compound  symmetry  system  measured  method  remark  result
hexagonal La2O3  P-3m1  -  La2O3 (Ia-3): volume = 18.62 Å³/atom (diffraction)  SevenNet-l3i5+D3(BJ) (machine-learned potential)  -  volume 16 Å³/atom
Cs2NaAlCl6  Fm-3m  -3% (001) biaxial strain  -  DFT-PBEsol  -  mean electron mass 0.44 m_e
wurtzite HgS  P63mc  -  HgS (F-43m): volume = 25.05 Å³/atom (diffraction)  PW91  -  volume 27 Å³/atom
W2MoSi6  C222  -  -  revPBE  -  volume 14 Å³/atom
V4AlC3 MAX phase  -  +1.5% (0001) biaxial strain  -  DFT-PBE  -  volume 11 Å³/atom
ZnCd3Se4  P-43m  -  -  DFT-PBE  -  elastic constant C44 24.65 GPa; Poisson's ratio (Hill average) 0.336; longitudinal speed of sound in a polycrystal 3.669 km/s; transverse speed of sound in a polycrystal 1.822 km/s; elastic Debye temperature 200.2 K
nevskite (BiSe)  -  (0001) biaxial strain, ε∥ = +1.5%, ε⊥ = 0  -  PET-OMAD-S+D3(BJ) (machine-learned potential)  -  energy relative to the unstrained cell 3.728 meV/atom; mean in-plane stress, positive in tension 1.393 GPa
ScBN2  Pmm2  -  -  rev-vdW-DF2  -  volume 10 Å³/atom
BaMoP2O8  C2/m  -0.8% biaxial strain in the (001) plane  -  DFT-PBE  doubtful  density of states within about 0.4 eV of the Fermi level 0.236 states/eV per atom; spin polarisation near the Fermi level 99.78 %
cubic Cs2SnBr6  -  using the Cs2SnCl6 cell parameters  -  PET-MAD-S 1.6 (machine-learned potential)  -  lowest optical phonon at the zone centre (negative if imaginary) 46.50 cm⁻¹
RhSn  P63/mmc  -  -  DFT-PBE  without LO-TO splitting  top optical phonon 196 cm-1
In5Al3N8  C2/m  -0.5% (010) biaxial strain  -  DFT-r2SCAN  -  mean electron mass 0.18 m_e